{"formula": "tetragonal LaVO4", "sg": "I41/amd", "xc": "HSE06", "compression modulus [GPa]": 117, "measured": "LaVO4 (I41/amd): bulk modulus 93 GPa (nanostructure, high-pressure XRD)"}
{"formula": "hexagonal MgRuO3", "sg": "P6322, no. 182", "xc": "r²SCAN", "compression modulus [GPa]": 139}
{"formula": "tetragonal MgAu2Bi", "sg": "P4/mmm, no. 123", "xc": "PET-OMat-S (machine-learned potential)", "compression modulus [GPa]": 80}
{"formula": "tetragonal Zr4IrGa", "sg": "I422, no. 97", "xc": "PET-OMAD-S (machine-learned potential)", "compression modulus [GPa]": 117}
{"formula": "tetragonal Nb5SiAs2", "sg": "I4/mcm, no. 140", "xc": "PBEsol", "compression modulus [GPa]": 203}
{"formula": "tetragonal Sc2ZrZn", "sg": "P4/mmm, no. 123", "xc": "PBEsol", "compression modulus [GPa]": 78}
{"formula": "cubic Mn4FeRh7Si4", "sg": "P-43m, no. 215", "xc": "PET-OMat-S (machine-learned potential)", "compression modulus [GPa]": 210}
{"formula": "monoclinic Au2Ag7PdSn2", "sg": "Cm, no. 8", "xc": "MACE-MPA-0 (machine-learned potential)", "compression modulus [GPa]": 78}